We ran PBEsol on layered perovskite potassium tetrafluoromanganate(II) and found that its atomic volume is 16.2 A^3/atom.
We ran LDA on a two-dimensional structure of tetradymite (Bi2Te2S) (R-3m) (1L nanosheet) and found that its conduction band minimum below the vacuum level is 4.62 eV.
We ran PBE on chlorine replacing oxygen in t-zirconia (substituted fraction x = 1/16) (remark: doubtful: it includes the strain energy of another functional's geometry) and found that its substitutional energy is 6.07 eV.
We ran r2SCAN+D4 on a two-dimensional structure of brucite MgH2O2 (P-3m1) (3-layer slab) and found that its ionization potential is 4.74 eV.
When a (110) slab of zinc blende ZnS (F-43m) (slab thickness = 3.8 Å) is calculated with rev-vdW-DF2 (remark: doubtful: it includes the strain energy of another functional's geometry), the surface energy per unit area is 0.50 J/m2.
We ran PBE on neutral interstitial titanium in barium titanium sulfide (BaTiS3) (Pm) (30-atom supercell) and found that its maximum atomic displacement in the host lattice is 0.971 Å.
We ran PBE on a (010) slab of GeSiO4 (P2_1/c) (slab thickness = 8.7 Å) and found that its conduction band minimum below the vacuum level is 5.62 eV.
We ran r2SCAN on TaNbC2 (R-3m) and found that its D(E) averaged from about 0.2 eV below to about 0.2 eV above EF is 0.330 states/eV per atom and its Fermi-surface average of vF is 7.687 10⁵ m/s.
When a (11-20) slab of Zn3S2Se (P3m1) (slab thickness = 3.9 Å) is calculated with PBEsol, the surface energy per unit area is 0.39 J/m2.
We ran PBE+D3(BJ) on a neutral Zr vacancy in ZrNCl (R-3m) (24-atom cell) (remark: doubtful: the moment doesn't fit the electron count, so bands are partly filled on this k-mesh) and found that its net spin magnetisation per cell is 2.653 μB and its largest local magnetic moment (spin contribution) is 0.371 μB.
When a (010) slab of CsGaSe3 (P2_1/c) (slab thickness = 19.2 Å) is calculated with LDA, the computed direct band gap is 1.723 eV. Experimentally, CsGaSe3 (P21/c) has an optical gap of 2.17 eV (at an unstated temperature, by diffuse reflectance, on a powder).
When InGa3Sb4 (P-43m) is calculated with r2SCAN, the formation enthalpy is -0.22 eV per atom.
We ran LDA on SnSi2Ge3 (P3m1) and found that its D(E) averaged from about 0.4 eV below to about 0.4 eV above EF is 0.049 states/eV per atom.
We ran PBE on a neutral hydrogen interstitial defect in germanium nitride (Ge3N4) (I-43d) (28-atom supercell) and found that its maximum atomic displacement in the host lattice is 0.118 Å.
We ran PET-OMAD-S (machine-learned potential) on TiSi3C4 (P3m1) and found that its atomic volume is 11.0 A^3/atom.
We ran PBE on the (11-20) surface of In2Al5 (R-3m) (4.6 Å film) (remark: doubtful) and found that its D(E) averaged from about 0.2 eV below to about 0.2 eV above EF is 0.481 states/eV per atom.
When PbGeSi (Cm) is calculated with rSCAN (remark: doubtful: it includes the strain energy of another functional's geometry), the formation enthalpy is 0.23 eV per atom.
When CsCl-type LiAg (Pm-3m) is calculated with revPBE, the D(E) averaged from about 0.2 eV below to about 0.2 eV above EF is 0.292 states/eV per atom and the Fermi-surface average of vF is 9.212 10⁵ m/s.
When a (100) slab of InBAsP (Pmn2_1) (slab thickness = 5.5 Å) is calculated with PBEsol, the average distance from each atom to its closest neighbor is 2.114 Å, the distance between the top and bottom atomic planes of the slab is 4.463 Å and the shortest nearest-neighbor distance is 1.885 Å.
When arsenic replacing selenium (next to 3 Sb) in BiSb3Se3Te3 (Cm) (substituted fraction x = 1/9) is calculated with PBE+D3(BJ), the computed E_LUMO − E_HOMO is 0.000 eV.
We ran r2SCAN+D3(BJ) on a sheet of Sb4SSe3Te2 (Cm) (1 layer) and found that its formation enthalpy is -0.17 eV per atom.
When a two-dimensional structure of Sn2GeS2Se4 is calculated with r2SCAN (remark: doubtful), the ionization potential is 6.02 eV.
We ran PBE on a (001) slab of TiW2 (C2/m) (slab thickness = 9.0 Å) and found that its average distance from each atom to its closest neighbor is 2.661 Å, its distance between the top and bottom atomic planes of the slab is 8.051 Å and its shortest nearest-neighbor distance is 2.625 Å.
We ran r2SCAN on neutral aluminum on the arsenic site (site 6 of 7) in Al8As7Sb (Pm) (32-atom supercell) and found that its mean radial shift ⟨Δr⟩ of the defect's first neighbours (negative if inward) is 0.099 Å and its maximum atomic displacement in the host lattice is 0.163 Å.
When KLiNb2O6 (R3) is calculated with HSE06@PBE, the computed bandgap is 4.47 eV.
When neutral tin on the silicon site (next to 1 Ge, 2 Si and 1 Sn) in SnGeSi6 (P-42m) (32-atom supercell) is calculated with PBE, the mean radial shift ⟨Δr⟩ of the defect's first neighbours (negative if inward) is 0.173 Å and the maximum atomic displacement in the host lattice is 0.178 Å.
When a (100) slab of tetragonal hafnium oxide (slab thickness = 5.4 Å) is calculated with HSE06@PBE, the computed direct band gap is 4.291 eV. Experiment gives bulk HfO2 (monoclinic, P21/c) a smallest direct gap of 5.61 eV (powder, 300 K, diffuse reflectance).
When a (11-20) slab of AgAl (R-3m) (slab thickness = 10.2 Å) is calculated with WC, the D(E) averaged from about 0.2 eV below to about 0.2 eV above EF is 0.378 states/eV per atom.
We ran BLYP on anti-CdI2-type silver subfluoride and found that its D(E) averaged from about 0.4 eV below to about 0.4 eV above EF is 0.120 states/eV per atom.
When a two-dimensional structure of BiSbSeTe2 (P2_1/m) (2-layer slab) is calculated with HSE06@PBE, the computed direct band gap is 0.806 eV.
We ran r2SCAN on WMoIrCu5 (Amm2) and found that its density ρ is 12.53 g/cc, its average distance from each atom to its closest neighbor is 2.542 Å, its lattice parameter a is 4.269 Å, its b is 5.325 Å, its unit-cell parameter c is 9.212 Å and its average bond length from Cu to its 12 closest atoms is 2.644 Å.
We ran PET-OMat-S (machine-learned potential) on CdFeCoSb2P6O24 (R3) and found that its aggregate shear-wave velocity VS is 3.426 km/s and its elastic Debye temperature θD is 479.9 K.